## Ni3Ga (space group Pm-3m), on the lattice of Ni3Si
PBE results
density of electronic states g(E) within roughly 0.2 eV on either side of the Fermi level: 0.884 states/eV per atom
⟨v$_F$⟩: 2.449 10⁵ m/s
spin polarisation of the electronic states near the Fermi level: -41.27 %
arithmetic mean of the Voigt and Reuss shear moduli: 94.14 GPa
aggregate Young's modulus Y (VRH): 250.4 GPa
single-crystal elastic constant C11: 311.1 GPa
measured: unstrained Ni3Ga (Pm-3m): C11 191.1 GPa (rectangular parallelepiped resonance)

## AlFeLa$_2$O$_6$ (space group P4/mmm), at p = 6 GPa
RPBE results
remark: doubtful
maximum local spin moment: 2.322 Bohr magnetons

## AgBiO$_2$ (space group R-3m)
PBEsol results
mean atomic volume: 14.9 A^3/atom

## CMnNb (space group I-4m2)
PBE results
remark: doubtful: it includes the strain energy of another functional's geometry
enthalpy of formation: -0.11 eV/atom